The (001) surface of monoclinic O2Zr in P21/c, no. 14 (10.6 Å thin film) was studied in HSE06 hybrid DFT (remark: doubtful: the cells may differ in a second way, such as a distortion that only some of them made, so their differences needn't come from the stated change), where its calculated bandgap equals 5.5 eV. When bulk O2Zr (monoclinic, P21/c) is measured, the band gap is 5.83 eV (direct).
The (010) surface of PbSO3 in P21/m (8.0 Å film) was studied in HSE06@PBE, where its calculated bandgap equals 3.7 eV.
Within HSE06 hybrid DFT, a sheet of α-GeSe in Pnma (1 layer) is found to have a calculated bandgap of 1.6 eV. Experiment gives GeSe (Pnma) a band gap of 1.26 eV (nanostructure, 4 layers, diffuse reflectance).
The (11-20) surface of BeS3SeZn3 in P3m1, no. 156 (9.4 Å thin film) was studied in HSE03, where its calculated bandgap equals 3.4 eV.
IrNiPd2Si8 in P2/m, no. 10 was studied in r2SCAN meta-GGA, where its calculated bandgap equals 0.0 eV.
BeTe in F-43m, no. 216 was studied in PBE0@PBE, where its calculated bandgap equals 3.2 eV. In the lab, it shows a band gap of 2.8 eV (zinc blende, 300 K, indirect, optical reflection).
The (11-20) surface of Ge2SeSnTe2 in P3m1, no. 156 (6.3 Å thin film) was studied in HSE06@PBE, where its calculated bandgap equals 0.6 eV.
Within LDA (VWN), O4TiW in Pmmm, no. 47 is found to have a calculated bandgap of 0.0 eV.
zinc-blende AsGa in F-43m, no. 216 was studied in SCAN, where its calculated bandgap equals 0.7 eV. Experimentally, it has a band gap of 1.43 eV (sphalerite, at Γ).
Na2Te in Pnma, no. 62 was studied in PBE0@PBE, where its calculated bandgap equals 3.0 eV.
Within r2SCAN meta-GGA, the (001) surface of MnP-type CrP in Pnma, no. 62 (8.9 Å thin film) is found to have a calculated bandgap of 0.0 eV.
Within PW91, the (11-20) surface of ordered Hf0.5Zr0.5C in P-6m2, no. 187 (5.0 Å thin film) is found to have a calculated bandgap of 0.0 eV.
ordered LuTa0.5Nb0.5O4 in I-4m2, no. 119 was studied in revPBE, where its calculated bandgap equals 4.3 eV.
O4TaY in P21, no. 4 was studied in HSE06@PBE, where its calculated bandgap equals 5.1 eV. In the lab, O4TaY (P2/c) shows a band gap of 5.1 eV (powder, absorption edge and luminescence excitation).
Within HSE06@PBE, the (010) surface of orthorhombic InLiSe2 (8.4 Å thin film) is found to have a calculated bandgap of 2.8 eV. As measured, bulk InLiSe2 (Pna21) has a band gap of 2.85 eV.
Within PBEsol+SOC, trigonal Te in P3121 is found to have a calculated bandgap of 0.0 eV. Measurements on it find a band gap of 0.34 eV (298 K).